Calculated properties

CaZrTiN3 (P3m1, No. 156) by r²SCAN+rVV10 => atomic volume 12 A^3/atom
ScGa2RhO6 (R-3m) by r²SCAN => atomic volume 11 A^3/atom
Ca2TiNbO6 (P2_1/c, No. 14) by r²SCAN+rVV10 => atomic volume 12 A^3/atom
InSbSi2Se6 (P-31c, No. 163) by r²SCAN+rVV10 => atomic volume 26 A^3/atom
VSbO3 (Pnma, No. 62) by r²SCAN+U => atomic volume 12 A^3/atom
KZrBi (P4/nmm, No. 129) by r²SCAN => atomic volume 33 A^3/atom
Lu6Cr3Th11O40 (P-42m, No. 111) by r²SCAN => atomic volume 14 A^3/atom
Ni2MnS3 (P-3m1, No. 164) by r²SCAN => atomic volume 15 A^3/atom
Hf3Zr4TiO16 (I-4m2, No. 119) by r²SCAN => atomic volume 11 A^3/atom
LaSiO (Cmcm, No. 63) by r²SCAN => atomic volume 20 A^3/atom
SiB4O8 (Pba2) by r²SCAN => atomic volume 8 A^3/atom
ordered SnAs0.5P0.5 (R3m, No. 160) by HSE06 => atomic volume 30 A^3/atom
Rb3C6F2 (P-3m1, No. 164) by r²SCAN => atomic volume 17 A^3/atom
ReB2-type WB2 (P63/mmc) by r²SCAN => atomic volume 10 A^3/atom [experiment: WB2 (P6/mmm): volume 8.03 Å³/atom (diffraction)]
Al4GeSiAs4 (R3m, No. 160) by HSE06 => atomic volume 23 A^3/atom
Ca3Y2Te2SeS2 (R3m, No. 160) by r²SCAN => atomic volume 26 A^3/atom
AcNiGe2Si (I4mm) by r²SCAN => atomic volume 19 A^3/atom
AcZrNbO6 (P2/m, No. 10) by PBE0 => atomic volume 15 A^3/atom
Cs3InSb2 (Ibam) by r²SCAN+rVV10 => atomic volume 46 A^3/atom
ZnGaSbTe (R3m, No. 160) by HSE06 => atomic volume 29 A^3/atom
SbO2 (P4_2/mnm, No. 136) by r²SCAN => atomic volume 14 A^3/atom [experiment: SbO2 (Pna21): volume 12.81 Å³/atom (diffraction)]
BaAl4SnTe8 (C2, No. 5) by PBE0 => atomic volume 34 A^3/atom
HgGe4Si3O12 (P63) by HSE06 => atomic volume 20 A^3/atom
SiAs2Te4 (R-3m) by r²SCAN+D4 => atomic volume 27 A^3/atom
Hf2Zr2C3Cl2 (R-3m, No. 166) by r²SCAN+D4 => atomic volume 16 A^3/atom
RaNiO3 (R-3m, No. 166) by r²SCAN => atomic volume 13 A^3/atom
Gd3Y5O12 (P1, No. 1) by r²SCAN => atomic volume 15 A^3/atom
RhSiSe (Pbca, No. 61) by r²SCAN+rVV10 => atomic volume 17 A^3/atom
DyTaN2S (P3m1, No. 156) by r²SCAN => atomic volume 15 A^3/atom
tetragonal W5Si3 by r²SCAN => atomic volume 14 A^3/atom
Y7O6F9 (Pc, No. 7) by r²SCAN => atomic volume 13 A^3/atom
Cd2TaNbO6 (P3, No. 143) by HSE06 => atomic volume 18 A^3/atom